DFT results

According to PBE, In2GaAlO6 (space group P-6m2) (+1.5% biaxial strain in the (11-20) plane) has a lattice constant a of 3.355 Å, a lattice constant c of 12.30 Å, a density of 5.931 g/cm³, a mean distance to the nearest neighbour of 1.997 Å, a shortest distance from In to its first shell of neighbours of 2.211 Å and a longest distance from In to its first shell of neighbours of 2.235 Å.
At the PBEsol level, NiCuIn (space group P3m1) (remark: doubtful: it includes the strain energy of another functional's geometry) shows a formation energy of 0.0 eV/atom.
According to PBEsol, Cd4SnSiO8 (space group I-4) (+1.5% uniaxial strain along [001], other dimensions held) has a mean distance to the nearest neighbour of 1.919 Å, a shortest distance from Si to its first shell of neighbours of 1.659 Å and a longest distance from Si to its first shell of neighbours of 1.659 Å.
At the BLYP level, Ca2HfO4 (space group Pbam) shows an electron effective mass of 0.70 m_e.
At the PBEsol level, Ta2O5 (space group Cmmm) shows a lowest optical phonon at the zone centre (negative if imaginary) of 21.43 cm⁻¹.
At the r²SCAN level, Sn2GeSi7 (space group Imm2) (+1.5% shear strain between [001] and [100]) (remark: doubtful: the gap is so narrow that the bands may be crossed or inverted) shows a calculated band gap of 0.1 eV.
At the PBEsol level, La2BiAlO6 (space group I4/m) shows a density of 7.529 g/cm³, a mean distance to the nearest neighbour of 2.049 Å, a lattice constant a of 5.737 Å, a lattice constant c of 8.171 Å and a mean distance from the Bi site to its 6 nearest neighbours of 2.296 Å.
At the MEAM (force field) level, the Mn-Fe compound MnFe₂ (space group Fmmm, #69) (remark: without LO-TO splitting) shows a highest zone-center phonon of 247 cm-1.
According to CHGNet 0.3.0 (machine-learned potential), Al₁₂As₉SbP₂ (space group Pm, #6) (+1.2% biaxial strain in the (010) plane) has a volume of 24 Å³/atom.
At the MACE-MPA-0 (machine-learned potential) level, ordered Sn₀.₂₅Ge₀.₃₇₅Si₀.₃₇₅ (space group P3m1, #156) shows a formation energy of 0.1 eV/atom.
At the PW91 level, TiMoN2 (space group Cc) shows a density of states within about 0.4 eV of the Fermi level of 0.397 states/eV per atom.
At the PET-MAD-S 1.6+D3(BJ) (machine-learned potential) level, Be3CS (space group P3m1) (remark: doubtful: it relaxed to a cell whose proportions differ from the given one's by over 8%) shows an elastic constant C44 of 24.97 GPa.
According to PBE, LuNbSi2 (space group Pmc21) has a volume of 17 Å³/atom.
According to PET-MAD-S 1.6 (machine-learned potential), NbN (space group I41md) has an elastic constant C44 of 194.8 GPa.
At the PBEsol level, strontium cobalt iridium oxide (Sr₃CoIrO₆) (space group R3̄c, #167) shows a volume of 13 Å³/atom.
At the PBE level, rubidium gold selenide (RbAu₃Se₂) (space group P3̄m1, #164) (+1.5% uniaxial strain along [0001]) shows a volume of 32 Å³/atom. Experimentally, unstrained RbAu3Se2 (P-3m1) has a volume of 28.17 Å³/atom (diffraction).